{"compound": "TiWO5", "space_group": "Amm2", "system": "-2.4% biaxial strain in the (001) plane", "method": "DFT (r2SCAN)", "lattice constant a [Å]": 3.672, "b-axis lattice constant [Å]": 3.712, "unit-cell edge length c [Å]": 12.99, "calculated density [g/cm3]": 5.849, "avg. NN distance rNN [Å]": 1.850, "min. O–1NN distance [Å]": 1.785}
{"compound": "Ge3Si5", "space_group": "Cmm2, orthorhombic", "method": "DFT (PBEsol)", "calculated lowest direct band-gap energy E_dir [eV]": 0.316}
{"compound": "NbTiN2", "space_group": "P4/mmm, tetragonal", "system": "keeping the HfTiN2 lattice", "method": "DFT (PBEsol)", "incompressibility [GPa]": 253}
{"compound": "cubic SrZrO3", "method": "PW91", "calculated lowest direct band-gap energy E_dir [eV]": 3.643}
{"compound": "Y6ScInN8", "space_group": "R-3m", "method": "SevenNet-0+D3(BJ) (machine-learned potential)", "stiffness matrix element C44 [GPa]": 81.72, "Poisson's ratio (Voigt–Reuss–Hill average)": 0.278, "longitudinal wave speed cL in a polycrystal [km/s]": 6.691, "S-wave velocity of the polycrystalline material [km/s]": 3.708, "Debye temperature from elastic wave velocities [K]": 512.0}
{"compound": "SnC3O8", "space_group": "C2, monoclinic", "method": "MACE-MPA-0 (machine-learned potential)", "remark": "without LO-TO splitting", "highest Γ-point phonon frequency [cm-1]": 1132}
{"compound": "W4S5Se3", "space_group": "P3m1, trigonal", "system": "ε_biax = -1% in the (0001) plane", "method": "PBE+D3(BJ)", "calculated Eg [eV]": 0.68}
{"compound": "InGaAlP3", "space_group": "P3m1, trigonal", "system": "+3.6% [1-100]/[0001] shear strain", "method": "DFT (PBE)", "avg. NN distance rNN [Å]": 2.404, "min. P–1NN distance [Å]": 2.374, "maximum distance from P to its first-shell neighbors [Å]": 2.579}
{"compound": "α-Ge3N4", "system": "+3.6% uniaxial strain parallel to [0001]", "method": "SevenNet-0 (machine-learned potential)", "E_strained − E_unstrained [meV atom⁻¹]": 11.34, "longitudinal stress in uniaxial tension (+) or compression (−) [GPa]": 7.815}
{"compound": "AlInN2", "space_group": "R-3m, rhombohedral", "method": "MACE-MPA-0 (machine-learned potential)", "formation energy per atom [eV/atom]": -0.38}
{"compound": "In2Mn2O7", "space_group": "Fd-3m, cubic", "system": "antiferromagnetic order between adjacent (001) planes", "method": "DFT (PBEsol)", "mean atomic volume [Å³ per atom]": 10.4}
{"compound": "MnWB2", "space_group": "Amm2, orthorhombic", "method": "PET-OMat-S (machine-learned potential)", "Hill-averaged shear modulus GH [GPa]": 163.2, "Hill-averaged Young's modulus [GPa]": 409.0, "Poisson's ratio (Voigt–Reuss–Hill average)": 0.253, "longitudinal wave speed cL in a polycrystal [km/s]": 6.596, "S-wave velocity of the polycrystalline material [km/s]": 3.791, "Debye temperature from elastic wave velocities [K]": 591.4}
{"compound": "MoSeTe", "space_group": "Pm", "system": "-0.8% biaxial strain in the (001) plane", "method": "vdW-DF-C09", "E_strained − E_unstrained [meV atom⁻¹]": 1.766, "mean in-plane stress σ∥ (positive = tensile) [GPa]": -1.575}
{"compound": "Na2La2Cr3O10", "space_group": "Immm, orthorhombic", "method": "PBE+U", "magnetic moment per atom [μ_B/atom]": 0.35}
{"compound": "TiO2", "space_group": "P6_222, hexagonal", "system": "ε_biax = -1% in the (10-10) plane", "method": "Buckingham (force field)", "E_strained − E_unstrained [meV atom⁻¹]": 0.787, "mean in-plane stress σ∥ (positive = tensile) [GPa]": -0.581}
{"compound": "Sc2InPAs2", "space_group": "P-6m2, hexagonal", "method": "DFT (PBEsol)", "calculated density [g/cm3]": 4.062, "avg. NN distance rNN [Å]": 2.561, "lattice constant a [Å]": 4.464, "unit-cell edge length c [Å]": 9.131, "average distance from the In site to its 3 nearest neighbors [Å]": 2.577}
{"compound": "ZrVS4", "space_group": "P-3m1, trigonal", "method": "DFT (LDA)", "remark": "doubtful", "density of states within about 0.2 eV of the Fermi energy [states/eV per atom]": 0.353, "electron spin polarization in an energy window around EF [%]": 55.87}
{"compound": "2H-WSe2", "system": "ε_biax = -2.25% in the (0001) plane", "method": "PBE+D3(BJ)", "remark": "without LO-TO splitting", "highest Γ-point phonon frequency [cm-1]": 311, "experiment": "unstrained WSe2 (P63/mmc): highest zone-centre phonon = 310 cm⁻¹ (resonant Raman scattering)"}
{"compound": "Cd5SSe4", "space_group": "R3m, rhombohedral", "system": "keeping the Hg5SSe4 lattice", "method": "AM05", "calculated Eg [eV]": 0.50}
{"compound": "Mg3ZnO4", "space_group": "P4/mmm, tetragonal", "method": "PET-OMat-S+D3(BJ) (machine-learned potential)", "Debye temperature from elastic wave velocities [K]": 775.8}
{"compound": "MgLaAlO4", "space_group": "I4mm, tetragonal", "method": "SevenNet-0 (machine-learned potential)", "remark": "without LO-TO splitting", "highest Γ-point phonon frequency [cm-1]": 814}
{"compound": "rutile-type RuO2", "system": "ε_biax = -2.4% in the (001) plane", "method": "PET-MAD-S 1.6 (machine-learned potential)", "mean atomic volume [Å³ per atom]": 10.1, "experiment": "unstrained RuO2 (P42/mnm): volume = 10.45 Å³/atom (diffraction)"}
{"compound": "Ba2FeTaO6", "space_group": "P4/mmm", "system": "at 9 GPa", "method": "DFT (PBEsol)", "density of states within about 0.2 eV of the Fermi energy [states/eV per atom]": 0.262, "electron spin polarization in an energy window around EF [%]": -39.19, "maximum local spin moment [μB]": 2.953}
{"compound": "Cu2NiO3", "space_group": "P4_2/mmc, tetragonal", "system": "+1.2% uniaxial strain parallel to [110]", "method": "DFT (PBE)", "mean atomic volume [Å³ per atom]": 10.9}